First-principles data

Q: What does LDA give for BaSrGa2Si2 [P4mm]?
A: The cell volume per atom is 24.8 Å³/atom.

Q: What does rev-vdW-DF2 give for SnH4 [I-43m]?
A: The cell volume per atom is 16.9 Å³/atom.

Task: estimate the LDA result for Sc2YAlN4 [P4mm].
Answer: cell volume per atom 11.3 Å³/atom

Q: What does r²SCAN give for Zr2Hf3TiO2 [Imm2]?
A: The cell volume per atom is 16.7 Å³/atom.

Measurements on Se (P21/c) find a volume of 30.28 Å³/atom (diffraction).
Task: estimate the rev-vdW-DF2 result for Se [C2/c].
Answer: cell volume per atom 28.8 Å³/atom

Q: What does HSE give for ordered Sn0.625Si0.375 [Pm]?
A: The cell volume per atom is 28.9 Å³/atom.

Q: What does r²SCAN give for RbAu3Ge [R3m]?
A: The cell volume per atom is 24.7 Å³/atom.

Experiment gives unstrained Sb2Se3 (Pnma) a volume of 27.09 Å³/atom (diffraction).
Q: What does SevenNet-0+D3(BJ) (machine-learned potential) give for orthorhombic Sb2Se3 (biaxial ε∥ = -2%, (010) plane)?
A: The cell volume per atom is 25.5 Å³/atom.

Q: What does r²SCAN give for ScZn4Al [F-43m]?
A: The cell volume per atom is 15.8 Å³/atom.

Q: What does BEEF-vdW give for Sr2Ca2Mg2AsP3 [Cm]?
A: The cell volume per atom is 25.7 Å³/atom.

Q: What does PET-OMat-S (machine-learned potential) give for Cr2Ni [Fd-3m]?
A: The cell volume per atom is 11.7 Å³/atom.

Q: What does r2SCAN+rVV10 give for Y3AlN [Pm-3m] (biaxial ε∥ = +1.6%, (111) plane)?
A: The cell volume per atom is 22.1 Å³/atom.

Q: What does r²SCAN give for MnCo2Al3 [Cmmm] (remark: not the ground state)?
A: The cell volume per atom is 12.2 Å³/atom.

Q: What does r²SCAN give for TiCo3Ga4 [P4/mmm]?
A: The cell volume per atom is 12.5 Å³/atom.

Task: estimate the r2SCAN-L result for ScTi2B6 [P6/mmm].
Answer: cell volume per atom 9.0 Å³/atom

Task: estimate the LDA result for Rb2Sc2F4Br3Cl [I4mm].
Answer: cell volume per atom 23.2 Å³/atom